Relaxed structures from a DFT study of interstitial Ti in CeO2 (Fm-3m)

They can include metastable forms and reference structures, such as a clean host or a free molecule. Learned potentials proposed many of the starting structures, and made any amorphous part.

A periodic cell (Ce20O40Ti), relaxed in r2SCAN:
61
Lattice="-2.7188 5.4377 8.1565 8.1565 5.4377 2.7188 -8.1565 5.4377 -2.7188" pbc="T T T"
O -6.776 6.781 -1.372
O -4.083 6.802 -1.351
O -4.077 4.093 -1.337
Ce -2.719 2.717 -0.006
Ce -5.444 5.462 0.024
Ce -2.719 8.156 -0.002
O -1.362 4.093 1.331
O 1.379 4.09 1.345
O -1.355 6.799 1.344
O -1.353 9.512 1.346
O -4.067 4.073 1.36
O 4.073 4.074 1.368
O -4.053 6.78 1.355
O 1.339 6.783 1.367
O 4.078 6.781 1.384
O -6.871 6.879 1.441
O -4.05 9.531 1.356
O 1.339 9.529 1.368
Ce 0.006 2.718 2.555
Ce -2.692 5.413 2.723
Ce 2.711 5.409 2.744
Ti -8.158 8.157 2.717
Ce -5.276 8.156 2.721
Ce -0.022 8.154 2.692
Ce -2.69 10.902 2.724
O 6.795 6.782 4.048
O -9.447 9.436 3.995
O -6.885 9.43 3.998
O -4.067 6.784 4.095
O -1.371 6.805 4.058
O 1.377 6.808 4.064
O 4.089 6.8 4.081
O -4.068 9.53 4.098
O -1.372 9.503 4.058
O 1.377 9.506 4.064
O -4.09 12.221 4.056
O -1.277 12.312 4.144
O -1.272 3.992 4.151
O 1.29 3.998 4.157
Ce -0.001 5.592 5.434
Ce 2.743 8.156 5.413
Ce -0.002 10.719 5.435
Ce -5.467 10.848 5.43
Ce -2.878 13.593 5.429
Ce -2.742 8.154 5.458
O -1.283 12.319 6.707
O 1.28 12.311 6.723
O -4.09 6.8 6.788
O -1.375 6.807 6.806
O 1.371 6.805 6.812
O -4.088 9.512 6.791
O -1.377 9.506 6.807
O 1.372 9.504 6.812
O 4.069 9.53 6.774
O -4.104 12.218 6.795
Ce -2.711 10.901 8.127
Ce 2.692 10.902 8.147
Ce -2.712 16.287 8.125
Ce 0.021 8.157 8.178
Ce -0.005 13.594 8.315
O 4.051 9.529 9.514

A periodic cell (Ce20O40Ti, charge +3, atomic moments summing to 0.9 μB), relaxed in r2SCAN with forces of up to 0.29 eV/Å left:
61
Lattice="-2.7188 5.4377 8.1565 8.1565 5.4377 2.7188 -8.1565 5.4377 -2.7188" pbc="T T T"
O -4.082 4.094 -1.35
O -6.773 6.778 -1.361
O -4.074 6.793 -1.35
Ce -2.718 2.715 -0.002
Ce -5.434 5.456 0.015
Ce -2.719 8.158 -0.003
O -1.355 4.094 1.346
O -1.364 6.792 1.343
O -1.358 9.519 1.343
O -4.066 4.081 1.351
O 1.379 4.089 1.353
O 4.076 4.081 1.37
O -4.066 6.779 1.361
O 1.335 6.777 1.355
O 4.071 6.779 1.38
O -4.058 9.53 1.364
O 1.34 9.528 1.36
O -6.898 6.893 1.471
Ce 0.011 2.714 2.546
Ce -2.699 5.417 2.711
Ce 2.719 5.412 2.741
Ti -8.161 8.167 2.719
Ce -5.269 8.155 2.727
Ce -0.031 8.157 2.674
Ce -2.694 10.899 2.715
O -9.434 9.438 3.979
O -6.917 9.415 3.971
O -4.073 6.783 4.093
O -1.376 6.801 4.058
O 1.374 6.815 4.058
O 4.091 6.792 4.078
O 6.805 6.779 4.052
O -4.083 9.532 4.1
O -1.377 9.5 4.061
O 1.376 9.512 4.058
O -4.084 12.22 4.057
O -1.24 3.978 4.183
O 1.278 4.002 4.171
O -1.266 12.309 4.155
Ce 0.001 5.665 5.434
Ce 2.761 8.157 5.404
Ce 0.001 10.658 5.435
Ce -5.458 10.855 5.44
Ce -2.891 13.593 5.424
Ce -2.76 8.158 5.465
O -1.256 12.331 6.678
O 1.269 12.307 6.717
O -4.091 6.793 6.791
O -1.374 6.814 6.81
O 1.377 6.801 6.81
O -4.091 9.518 6.799
O -1.375 9.512 6.812
O 1.377 9.498 6.808
O 4.082 9.532 6.769
O -4.09 12.215 6.79
Ce -2.723 10.893 8.135
Ce -2.719 16.288 8.128
Ce 0.031 8.157 8.194
Ce 2.694 10.899 8.153
Ce -0.011 13.589 8.326
O 4.058 9.53 9.505

A periodic cell (Ce20O40Ti, charge +1, net moment 1 μB), relaxed in HSE06:
61
Lattice="-2.7188 5.4377 8.1565 8.1565 5.4377 2.7188 -8.1565 5.4377 -2.7188" pbc="T T T"
O -6.775 6.783 -1.358
Ce -2.713 2.713 -0.007
Ce -5.434 5.455 0.023
Ce -2.714 8.156 -0.004
O -4.117 4.024 1.31
O -1.292 4.046 1.267
O -4.105 6.827 1.31
O -1.295 6.848 1.286
O 1.404 4.084 1.355
O 4.087 4.075 1.363
O 1.37 6.78 1.369
O 4.084 6.784 1.374
O -6.874 6.867 1.438
O -4.049 9.533 1.358
O -1.35 9.53 1.357
O 1.35 9.522 1.37
Ce 0.02 2.717 2.554
Ce -2.689 5.413 2.725
Ce 2.727 5.411 2.743
Ti -8.165 8.158 2.718
Ce -5.283 8.16 2.723
Ce -0.021 8.162 2.692
Ce -2.69 10.9 2.718
O -6.873 9.444 4.009
O -9.46 9.452 4.027
O -4.086 12.216 4.049
O 1.322 4.017 4.14
O 1.395 6.798 4.064
O 4.1 6.78 4.077
O 6.811 6.779 4.066
O -1.318 6.869 4.112
O -4.075 9.536 4.076
O -1.38 9.529 4.063
O 1.355 9.514 4.072
O -1.301 12.291 4.136
O -1.25 3.973 4.175
O -4.13 6.828 4.15
Ce -0.002 5.604 5.437
Ce 2.742 8.154 5.406
Ce -0.01 10.716 5.435
Ce -5.461 10.85 5.422
Ce -2.89 13.588 5.427
Ce -2.753 8.159 5.462
O -1.311 12.305 6.726
O 1.271 12.295 6.741
O -4.08 6.788 6.815
O -1.373 6.799 6.823
O 1.366 6.802 6.801
O -6.802 9.531 6.793
O -4.103 9.517 6.757
O -1.389 9.508 6.807
O 1.335 9.51 6.811
O 3.997 9.479 6.838
O -6.801 12.228 6.783
O -4.108 12.213 6.765
Ce -2.715 10.898 8.129
Ce -2.716 16.287 8.135
Ce 0.027 8.156 8.181
Ce 2.693 10.894 8.152
Ce -0.009 13.589 8.315
O 4.068 9.527 9.529

A periodic cell (Ce20O40Ti), relaxed in HSE06 with forces of up to 0.17 eV/Å left:
61
Lattice="-2.7188 5.4377 8.1565 8.1565 5.4377 2.7188 -8.1565 5.4377 -2.7188" pbc="T T T"
O -6.77 6.778 -1.375
O -4.087 6.805 -1.351
O -4.07 4.098 -1.337
Ce -2.719 2.718 -0.002
Ce -5.443 5.458 0.021
Ce -2.718 8.156 -0.004
O -1.366 4.098 1.33
O 1.387 4.093 1.342
O -4.052 6.776 1.35
O -1.352 6.805 1.345
O -4.05 9.534 1.349
O -1.351 9.507 1.345
O -4.067 4.069 1.364
O 4.07 4.07 1.369
O 1.331 6.778 1.37
O 4.086 6.777 1.383
O -6.847 6.857 1.419
O 1.333 9.532 1.371
Ce 0.011 2.718 2.588
Ce -2.695 5.415 2.721
Ce 2.713 5.415 2.741
Ti -8.156 8.156 2.716
Ce -5.31 8.156 2.727
Ce -0.017 8.155 2.69
Ce -2.693 10.898 2.722
O -1.37 6.808 4.048
O 6.79 6.777 4.047
O -9.469 9.457 4.015
O -6.86 9.453 4.026
O -1.37 9.501 4.048
O -4.092 12.217 4.048
O -1.296 4.016 4.126
O 1.312 4.019 4.136
O -4.064 6.78 4.102
O 1.387 6.811 4.064
O 4.089 6.804 4.084
O -4.065 9.533 4.103
O 1.386 9.502 4.065
O -1.299 12.292 4.123
Ce 0.001 5.558 5.435
Ce 2.745 8.156 5.418
Ce -0.001 10.753 5.435
Ce -5.462 10.854 5.43
Ce -2.848 13.593 5.424
Ce -2.744 8.155 5.452
O -1.309 12.296 6.731
O 1.299 12.292 6.747
O -4.09 6.804 6.785
O -1.386 6.81 6.805
O 1.371 6.809 6.822
O -4.09 9.506 6.786
O -1.387 9.503 6.806
O 1.37 9.501 6.821
O 4.065 9.534 6.767
O -4.105 12.213 6.801
Ce -2.714 10.896 8.129
Ce 2.695 10.896 8.148
Ce -2.713 16.29 8.129
Ce 0.018 8.156 8.179
Ce -0.012 13.593 8.283
O 4.051 9.535 9.52

A periodic cell (Ce20O40Ti), relaxed in HSE06:
61
Lattice="-2.7188 5.4377 8.1565 8.1565 5.4377 2.7188 -8.1565 5.4377 -2.7188" pbc="T T T"
O -6.788 6.762 -1.366
O -4.103 4.1 -1.326
O -4.109 6.779 -1.328
Ce -2.719 2.718 -0.002
Ce -5.453 5.463 0.024
Ce -2.718 8.156 -0.003
O 1.38 3.983 1.33
O -1.328 9.533 1.323
O -4.1 4.097 1.362
O -1.423 4.052 1.392
O -4.095 6.775 1.368
O -1.433 6.839 1.405
O -6.867 6.862 1.418
O 1.339 6.89 1.383
O -3.997 9.481 1.407
O 1.351 9.549 1.36
Ce 0.006 2.714 2.552
Ce -2.699 5.417 2.713
Ce 2.712 5.415 2.749
Ti -8.157 8.156 2.716
Ce -5.278 8.158 2.734
Ce -0.03 8.158 2.685
Ce -2.69 10.902 2.709
O 6.822 6.774 4.038
O -9.446 9.45 4.014
O -6.859 9.449 4.049
O -1.382 9.514 4.024
O -4.074 6.789 4.09
O -1.386 6.795 4.088
O 4.139 6.847 4.12
O 1.321 6.866 4.148
O -4.073 9.533 4.09
O 1.363 9.526 4.055
O -4.083 12.217 4.06
O -1.298 12.299 4.101
O -1.3 4.014 4.156
O 1.263 3.987 4.205
Ce 0 5.603 5.447
Ce 2.745 8.159 5.409
Ce 0 10.708 5.422
Ce -5.466 10.848 5.442
Ce -2.879 13.592 5.417
Ce -2.745 8.152 5.461
O -1.321 9.446 6.722
O -4.139 9.464 6.749
O -4.159 12.268 6.743
O -1.262 12.326 6.665
O 1.302 12.296 6.715
O -4.056 6.777 6.789
O -1.362 6.786 6.815
O 1.382 6.796 6.845
O 1.386 9.516 6.781
O 4.075 9.523 6.779
Ce -2.712 10.897 8.121
Ce -2.703 16.286 8.126
Ce 0.031 8.153 8.184
Ce 2.698 10.894 8.156
Ce -0.007 13.597 8.318
O 1.432 9.473 9.465
O 4.095 9.536 9.502
O 1.424 12.261 9.478

A periodic cell (Ce20O40Ti), relaxed in DD-RSH-CAM:
61
Lattice="-2.7188 5.4377 8.1565 8.1565 5.4377 2.7188 -8.1565 5.4377 -2.7188" pbc="T T T"
O -6.774 6.778 -1.376
O -4.084 6.802 -1.35
O -4.076 4.101 -1.332
Ce -2.719 2.718 -0.004
Ce -5.447 5.464 0.025
Ce -2.718 8.156 -0.002
O -1.362 4.101 1.326
O 1.383 4.093 1.341
O -1.354 6.802 1.344
O -1.353 9.512 1.345
O -4.066 4.071 1.362
O 4.073 4.073 1.369
O -6.839 6.846 1.408
O -4.048 6.772 1.354
O 1.336 6.779 1.371
O 4.081 6.774 1.387
O -4.046 9.537 1.353
O 1.337 9.532 1.371
Ce 0.009 2.718 2.606
Ce -2.691 5.41 2.725
Ce 2.71 5.409 2.745
Ti -8.157 8.156 2.716
Ce -5.328 8.156 2.725
Ce -0.021 8.155 2.692
Ce -2.69 10.903 2.725
O -1.373 6.807 4.048
O 6.794 6.775 4.044
O -9.475 9.468 4.025
O -6.848 9.465 4.032
O -1.373 9.502 4.048
O -1.308 4.027 4.118
O 1.318 4.029 4.126
O -4.063 6.78 4.098
O 1.387 6.808 4.062
O 4.09 6.8 4.081
O -4.064 9.533 4.1
O 1.386 9.503 4.062
O -4.093 12.218 4.052
O -1.309 12.282 4.117
Ce 0 5.546 5.435
Ce 2.743 8.155 5.413
Ce -5.467 10.847 5.426
Ce 0 10.765 5.435
Ce -2.828 13.592 5.426
Ce -2.743 8.156 5.457
O -1.316 12.284 6.743
O -4.09 6.8 6.788
O -1.386 6.81 6.807
O 1.373 6.807 6.822
O -4.09 9.51 6.789
O -1.387 9.505 6.809
O 1.373 9.502 6.821
O 4.064 9.533 6.771
O -4.11 12.21 6.797
O 1.309 12.282 6.753
Ce -2.71 10.902 8.125
Ce 2.691 10.902 8.144
Ce -2.709 16.285 8.125
Ce 0.021 8.156 8.178
Ce -0.008 13.594 8.262
O 4.048 9.537 9.516

A periodic cell (Ce20O40Ti), relaxed in DD-RSH-CAM:
61
Lattice="-2.7188 5.4377 8.1565 8.1565 5.4377 2.7188 -8.1565 5.4377 -2.7188" pbc="T T T"
O -6.717 6.738 -1.444
O -4.029 4.152 -1.272
O -4.063 6.814 -1.345
Ce -2.719 2.718 -0.003
Ce -5.451 5.465 0.026
Ce -2.719 8.156 -0.003
O 1.44 4.135 1.274
O -1.409 4.152 1.267
O -1.374 6.814 1.339
O -1.374 9.499 1.34
O -4.086 4.068 1.395
O 4.093 4.061 1.374
O 1.279 6.738 1.439
O 4.128 6.723 1.447
O -6.816 6.821 1.444
O -4.062 6.788 1.363
O -4.061 9.522 1.363
O 1.279 9.572 1.438
Ce 0.015 2.718 2.535
Ce -2.693 5.415 2.71
Ce 2.706 5.409 2.745
Ti -8.156 8.156 2.716
Ce -5.29 8.156 2.734
Ce -0.036 8.156 2.687
Ce -2.692 10.897 2.71
O 6.748 6.723 3.985
O -1.364 6.803 4.048
O -9.497 9.492 3.989
O -6.821 9.492 4.002
O -1.364 9.506 4.048
O -1.335 4.055 4.148
O -4.061 6.789 4.079
O 1.368 6.813 4.097
O 4.069 6.803 4.115
O -4.062 9.524 4.08
O 1.369 9.5 4.097
O -4.095 12.227 4.071
O -1.335 12.255 4.147
O 1.34 4.055 4.162
Ce 0 5.592 5.435
Ce 2.737 8.156 5.414
Ce 0 10.72 5.435
Ce -5.464 10.852 5.441
Ce -2.866 13.593 5.417
Ce -2.737 8.156 5.455
O -1.339 12.259 6.706
O 1.336 12.255 6.723
O -4.07 6.803 6.755
O -1.368 6.813 6.772
O 1.365 6.803 6.822
O -4.07 9.506 6.755
O -1.369 9.5 6.773
O 1.364 9.506 6.821
O 4.061 9.524 6.79
O -4.095 12.225 6.788
Ce -2.705 10.902 8.125
Ce -2.705 16.284 8.125
Ce 0.036 8.156 8.183
Ce 2.693 10.897 8.16
Ce -0.014 13.593 8.334
O 4.062 9.522 9.507

A periodic cell (Ce20O40Ti, charge +1, net moment 1 μB), relaxed in DD-RSH-CAM:
61
Lattice="-2.7188 5.4377 8.1565 8.1565 5.4377 2.7188 -8.1565 5.4377 -2.7188" pbc="T T T"
O -6.776 6.785 -1.356
Ce -2.715 2.715 -0.003
Ce -5.434 5.455 0.023
Ce -2.715 8.154 -0.002
O -4.126 4.024 1.306
O -1.282 4.038 1.264
O -4.123 6.838 1.299
O -1.298 6.849 1.289
O 1.402 4.083 1.354
O 4.085 4.075 1.366
O 1.368 6.781 1.366
O 4.08 6.788 1.378
O -6.876 6.859 1.435
O -4.045 9.532 1.36
O -1.348 9.529 1.356
O 1.353 9.519 1.371
Ce 0.021 2.716 2.554
Ce -2.691 5.414 2.724
Ce 2.726 5.412 2.748
Ti -8.162 8.155 2.721
Ce -5.28 8.16 2.724
Ce -0.025 8.161 2.689
Ce -2.689 10.9 2.721
O -6.865 9.447 4.015
O -9.468 9.46 4.039
O 1.339 4.022 4.131
O -4.129 6.839 4.148
O 1.397 6.796 4.064
O 4.103 6.783 4.081
O 6.812 6.778 4.067
O -1.304 6.869 4.12
O -4.074 9.537 4.074
O -1.377 9.528 4.065
O 1.347 9.514 4.075
O -4.088 12.22 4.053
O -1.314 12.283 4.129
O -1.238 3.973 4.179
Ce 0.003 5.604 5.439
Ce 2.745 8.155 5.399
Ce -0.01 10.715 5.436
Ce -5.463 10.846 5.422
Ce -2.89 13.589 5.426
Ce -2.755 8.158 5.462
O -1.317 12.3 6.731
O -4.081 6.789 6.815
O -1.37 6.8 6.821
O 1.364 6.802 6.797
O -6.805 9.529 6.791
O -4.103 9.516 6.757
O -1.391 9.511 6.804
O 1.331 9.508 6.81
O 3.999 9.476 6.835
O -6.8 12.23 6.776
O -4.106 12.214 6.762
O 1.277 12.285 6.752
Ce -2.714 10.9 8.125
Ce -2.714 16.285 8.132
Ce 0.029 8.156 8.182
Ce 2.687 10.899 8.15
Ce -0.011 13.589 8.315
O 4.068 9.524 9.527

A periodic cell (Ce20O40Ti), relaxed in HSE06:
61
Lattice="-2.7188 5.4377 8.1565 8.1565 5.4377 2.7188 -8.1565 5.4377 -2.7188" pbc="T T T"
O -6.725 6.744 -1.436
O -4.033 4.148 -1.284
O -4.067 6.812 -1.347
Ce -2.719 2.718 -0.003
Ce -5.448 5.463 0.027
Ce -2.719 8.156 -0.003
O -1.405 4.148 1.278
O 1.432 4.129 1.283
O -1.371 6.812 1.34
O -1.37 9.501 1.341
O -4.089 4.075 1.396
O 4.089 4.063 1.372
O 1.287 6.744 1.43
O 4.125 6.727 1.435
O -6.823 6.831 1.45
O -4.06 6.787 1.359
O -4.059 9.523 1.358
O 1.288 9.567 1.43
Ce 0.013 2.718 2.541
Ce -2.697 5.415 2.712
Ce 2.709 5.41 2.747
Ti -8.156 8.156 2.716
Ce -5.292 8.156 2.729
Ce -0.032 8.156 2.691
Ce -2.696 10.897 2.712
O 6.752 6.727 3.996
O -1.366 6.803 4.049
O -9.491 9.482 3.983
O -6.832 9.485 4.002
O -1.366 9.507 4.049
O -1.324 4.048 4.149
O -4.064 6.789 4.08
O 1.369 6.811 4.092
O 4.067 6.798 4.115
O -4.064 9.523 4.081
O 1.37 9.501 4.093
O -4.092 12.227 4.07
O -1.325 12.263 4.147
O 1.334 4.045 4.168
Ce 0 5.588 5.435
Ce 2.739 8.156 5.418
Ce 0 10.723 5.435
Ce -5.46 10.853 5.439
Ce -2.864 13.593 5.421
Ce -2.739 8.156 5.452
O -1.333 12.268 6.7
O 1.325 12.262 6.722
O -4.067 6.798 6.754
O -1.369 6.812 6.777
O 1.366 6.803 6.821
O -4.067 9.513 6.755
O -1.37 9.501 6.777
O 1.366 9.506 6.82
O 4.064 9.523 6.79
O -4.097 12.225 6.793
Ce -2.709 10.901 8.123
Ce -2.708 16.286 8.123
Ce 0.032 8.156 8.178
Ce 2.697 10.896 8.157
Ce -0.013 13.593 8.328
O 4.06 9.523 9.511
